First-principles data

We ran PET-OMat-S (machine-learned potential) on Zr2CoRuSi2 (C2/m) and found that its minimum optical phonon frequency ω_min at the Γ point (imaginary modes negative) is 140.2 cm^-1.
When triclinic C9H5N (P-1, triclinic) (0.5 GPa) is calculated with AK13 (remark: doubtful), the electron effective mass m* is 4.59 m0.
When smithsonite (ZnCO3) (R-3c) is calculated with PET-MAD-S 1.6 (machine-learned potential), the atomic volume is 9.3 Å^3/atom. Experimentally, ZnCO3 (R-3c) has a volume of 9.39 Å³/atom (diffraction).
We ran B1WC on rhombohedral ordered Ge0.6Sn0.4S0.4Te0.6 (R3m, rhombohedral) and found that its calculated energy band gap is 0.63 eV.
We ran PBEsol on orthorhombic ZrNb2Ti3Ge2Si (Amm2, orthorhombic) (ε_biax = -1.2% in the (010) plane) and found that its N(E) within ~0.2 eV of E_F is 0.367 states/eV per atom, its strain energy is 4.652 meV atom⁻¹ and its average in-plane stress (σ_xx + σ_yy)/2 (tensile > 0) is -3.786 GPa.
We ran PBEsol on monoclinic CaPdGa (P21/c, monoclinic) and found that its atomic volume is 20.1 Å^3/atom.
When monoclinic In5GaN5As (Cm, monoclinic) (ε_biax = -1% in the (001) plane) is calculated with PET-MAD-S 1.6 (machine-learned potential), the strain energy is 1.905 meV atom⁻¹ and the average in-plane stress (σ_xx + σ_yy)/2 (tensile > 0) is -1.887 GPa.
We ran optB86b-vdW on MgZnLa2Sn2 (Immm) and found that its calculated energy band gap is 0.00 eV.
When monoclinic ZrTeSe4 (C2/m, monoclinic) is calculated with rev-vdW-DF2, the calculated E_g^dir is 0.486 eV.
We ran r2SCAN on hexagonal CaAl2Bi2 (P63/mmc, hexagonal) and found that its elastic tensor component C44 is 25.86 GPa, its VRH Poisson's ratio is 0.241, its polycrystalline longitudinal sound velocity is 3.748 km/s, its speed of sound (shear waves, polycrystal) is 2.189 km/s and its Θ_D (elastic) is 231.5 K.
We ran PBEsol on Ni8CuAg (P4/m) and found that its N(E) within ~0.2 eV of E_F is 1.476 states/eV per atom, its spin polarization near the Fermi level is -74.37 % and its maximum atom-resolved spin moment is 0.565 μB.
We ran PBEsol on trigonal V4Mo3Co2 (P-3m1, trigonal) (8 GPa) and found that its N(E) within ~0.2 eV of E_F is 1.236 states/eV per atom.